Calculated properties

Formula	Symmetry	System	experimental value	Functional	Remark	Result
NbWV2O8	P2/m	uniaxial strain ε = +1.5% along [100]	-	PBE	-	D(E) averaged from about 0.4 eV below to about 0.4 eV above EF 0.491 states/eV per atom; spin polarisation in the vicinity of the Fermi level 68.44 %; highest spin moment of any atom 1.629 μB; strain energy per atom 1.128 meV atom⁻¹; axial stress under uniaxial loading (tensile positive) 2.362 GPa
ScTaO4	P-4m2	-	-	r2SCAN	-	calculated E_gap 3.01 eV
PbSnSSe	P4/mmm	-	-	PBEsol	-	mass per unit volume 6.952 g/cm3; mean nearest-neighbour distance 2.962 Å; a-axis length 4.189 Å; cell length c 5.947 Å; average of the 6 shortest interatomic distances from the Sn site 2.966 Å
h-BN	-	-	-	SevenNet-0 (machine-learned potential)	doubtful: it includes the strain energy of another functional's geometry	energy difference ΔE with respect to the P-6m2 phase 1.15 meV atom⁻¹
GaAl2As3	Cc	-	-	HSE06@PBE	-	calculated minimum direct energy gap 2.264 eV
Mg2CdPAs	P3m1	+2.4% biaxial strain in the (0001) plane, other dimensions held	-	SevenNet-l3i5 (machine-learned potential)	-	lowest zone-centre optic mode frequency (negative when imaginary) 45.50 1/cm
YSc2InN4	P2/m	-	-	PBEsol	-	G_VRH 125.2 GPa; E_VRH 308.1 GPa; ν (Hill average) 0.230; longitudinal sound velocity vl (polycrystalline) 7.785 km/s; aggregate shear-wave velocity VS 4.611 km/s
ordered Zr0.5Ti0.5O2	Cmmm	-	Zr0.5Ti0.5O2 (zirconium titanate, Zr/Ti disordered, Pbcn): highest zone-centre phonon 790 cm⁻¹ (powder, Raman spectroscopy)	rigid-ion Morse (force field)	without LO-TO splitting	top zone-centre optical mode 910 1/cm
GeSi13	R3m	-	-	PET-OMat-S (machine-learned potential)	-	lowest zone-centre optic mode frequency (negative when imaginary) 58.28 1/cm
InAl4AsSb4	R3m	-	-	r2SCAN	doubtful: it includes the strain energy of another functional's geometry	formation energy from the elements -0.28 eV per atom
Ti2Pt2GeSi	P-4m2	+1.5% (001) biaxial strain, out-of-plane dimension fixed	-	PBEsol	-	lowest zone-centre optic mode frequency (negative when imaginary) 109.5 1/cm
ZrNbCrN3	Imm2	-2.25% (001) biaxial strain, out-of-plane dimension fixed	-	PBEsol	-	net spin moment 0.32 μB/atom
Hf3Ge2	P4/mbm	-1% (110) biaxial strain	-	PBEsol	-	D(E) averaged from about 0.2 eV below to about 0.2 eV above EF 0.673 states/eV per atom; strain energy per atom 3.184 meV atom⁻¹; mean in-plane stress (negative in compression) -2.727 GPa
MnBi	P63/mmc	at 1.5 GPa	MnBi (low-temperature phase (LTP), P63/mmc) at ambient pressure: saturation moment per atom 1.9 μB (low temperature, approximate, magnetometer)	LDA	-	net spin moment 1.45 μB/atom
In3Ga3Al2N8	Cm	+1.5% (100) biaxial strain	-	PBE	-	volume 13.3 Å3/atom
Cs2Ge2Cl5Br	Cmmm	-	-	PET-OMAD-S (machine-learned potential)	-	lowest zone-centre optic mode frequency (negative when imaginary) -108.0 1/cm
ordered MoSe0.5Te1.5	P-6m2	-1% (0001) biaxial strain	-	rev-vdW-DF2	-	strain energy per atom 2.713 meV atom⁻¹; mean in-plane stress (negative in compression) -1.727 GPa
Y2Sc2AlN5	Cm	uniaxial strain ε = -1.2% along [100]	-	PET-MAD-S 1.6+D3(BJ) (machine-learned potential)	-	strain energy per atom 1.801 meV atom⁻¹; axial stress under uniaxial loading (tensile positive) -3.997 GPa
WTiMo2Te8	Pmm2	uniaxial strain ε = +0.75% along [100]	-	optB88-vdW	-	calculated E_gap 0.00 eV
CsI	Fm-3m	+3% biaxial strain in the (111) plane, other dimensions held	unstrained CsI (CsCl type, Pm-3m): electronic permittivity 3 (infrared reflectivity oscillator fit); unstrained CsI (Pm-3m): refractive index 1.79 (emission peak 550 nm)	PBEsol	-	lowest zone-centre optic mode frequency (negative when imaginary) 51.73 1/cm; average electronic part of the relative permittivity 2.771; directionally averaged long-wavelength refractive index 1.665; optical anisotropy Δn (ne − no) -0.006
Hf2NbN3	P-3m1	uniaxial strain ε = +3% along [0001]	-	PET-OMAD-S (machine-learned potential)	-	strain energy per atom 8.624 meV atom⁻¹; axial stress under uniaxial loading (tensile positive) 7.884 GPa
ordered NiGe0.375Si0.625	Cm	-	-	PET-OMat-S (machine-learned potential)	-	lowest zone-centre optic mode frequency (negative when imaginary) 95.48 1/cm
GeSb2Se2Te2	R3m	-	-	rVV10	-	a-axis length 4.221 Å; cell length c 40.81 Å; mass per unit volume 5.768 g/cm3; mean nearest-neighbour distance 2.934 Å
ordered AlP0.875As0.125	Cm	-1% (010) biaxial strain	-	PET-OMAD-S (machine-learned potential)	-	strain energy per atom 1.998 meV atom⁻¹; mean in-plane stress (negative in compression) -1.494 GPa
ordered Ta1.5Nb0.5O5	Amm2	-1.2% (001) biaxial strain	-	PET-OMAD-S+D3(BJ) (machine-learned potential)	-	volume 16.6 Å3/atom
LuCr4Cd8	I4/mmm	-	-	PBE	-	volume 20.5 Å3/atom
GeGa3SbS7	P3m1	-	-	LDA	-	D(E) averaged from about 0.4 eV below to about 0.4 eV above EF 0.123 states/eV per atom
Se	P3121	-1.2% (0001) biaxial strain	unstrained Se (P3121): band gap 1.8 eV (298 K)	GLLB-SC	-	calculated E_gap 0.72 eV
Ge2SiC	P-6m2	-	-	rev-vdW-DF2	-	volume 20.3 Å3/atom
ordered W0.75Mo0.25O3	P4	-1% (001) biaxial strain	-	r2SCAN+rVV10	-	strain energy per atom 1.801 meV atom⁻¹; mean in-plane stress (negative in compression) -2.259 GPa
MgCd2ZnO4	P3m1	-	-	PBEsol	-	volume 13.9 Å3/atom
Sn3N4	I-43d	-	Sn3N4 (γ, spinel, Fd-3m): shear modulus 64 GPa (nanoindentation)	MACE-MPA-0 (machine-learned potential)	-	G_VRH 39.65 GPa; E_VRH 106.3 GPa; energy difference ΔE with respect to the P63/m phase 23.89 meV atom⁻¹